First-principles data

HSE06 hybrid DFT run on SiGe9 [R3m] finished: volume = 23 Å³ per atom
PET-OMAD-S (machine-learned potential) run on PbFCl-type ZrOS finished: volume = 13 Å³ per atom [experiment: ZrOS (P213): volume = 15.40 Å³/atom (diffraction)]
GGA-PBEsol run on Rb2InSbTe4 [P2/m] finished: volume = 36 Å³ per atom
r2SCAN meta-GGA run on Cd4PbS3Te2 [R3m] finished: volume = 31 Å³ per atom
HISS run on In2Al2NP3 [Amm2], (001) plane strained biaxially by -1.5% finished: volume = 19 Å³ per atom
DFT-LDA run on LiS [P-1] finished: volume = 17 Å³ per atom
HSE06+D3(BJ) run on 1T-NbTe2 [P-3m1] finished: volume = 24 Å³ per atom [experiment: NbTe2 (C2/m): volume = 26.20 Å³/atom (diffraction)]
SCAN+rVV10 run on Ti6NiAs2 [P-62m] finished: volume = 15 Å³ per atom
HSE06 hybrid DFT run on Li7Sb [P-6m2] finished: volume = 19 Å³ per atom
PET-OMat-S (machine-learned potential) run on L12 PtPd3, (001) plane strained biaxially by -3% finished: volume = 15 Å³ per atom
PET-OMAD-S (machine-learned potential) run on Sc4SiSe3 [I4/mmm], +1% uniaxial strain along [100] finished: volume = 20 Å³ per atom
r2SCAN+D3(BJ) run on BiAlSb2S6 [R3m] finished: volume = 23 Å³ per atom
DFT-LDA run on IrCuAl2 [P4/mmm] finished: volume = 13 Å³ per atom
r2SCAN meta-GGA run on Pt3CuAl2 [P3m1], (0001) plane strained biaxially by +1.2% finished: volume = 15 Å³ per atom
vdW-DF2 run on Si7C [I-42m], at 2.5 gigapascals finished: volume = 18 Å³ per atom
r2SCAN meta-GGA run on Ga2AlN3 [I-4m2], [110] axis strained uniaxially by -0.8% finished: volume = 11 Å³ per atom
DFT-LDA run on Au2Ga2SeTe3 [C2] finished: volume = 27 Å³ per atom
HISS+SOC run on Ta2GaC MAX phase [P6_3/mmc], (0001) plane strained biaxially by +1.2% finished: volume = 14 Å³ per atom
GGA-PBEsol run on Cd4STe3 [Amm2] finished: volume = 32 Å³ per atom
GGA-PBEsol run on rutile SnO2, [001] axis strained uniaxially by -2% finished: volume = 12 Å³ per atom [experiment: unstrained SnO2 (P42/mnm): volume = 11.91 Å³/atom (diffraction)]
GGA-PBEsol run on Mg2Zn3STe4 [R3m], +1.5% biaxial strain in the (11-20) plane finished: volume = 28 Å³ per atom
DFT-LDA run on CsNaMg2AsP [Imm2] finished: volume = 26 Å³ per atom
LAK run on Cs2AgRhH6 [P-3m1] finished: volume = 19 Å³ per atom
GGA-PBEsol run on CaAs2 [P2_1/m] finished: volume = 22 Å³ per atom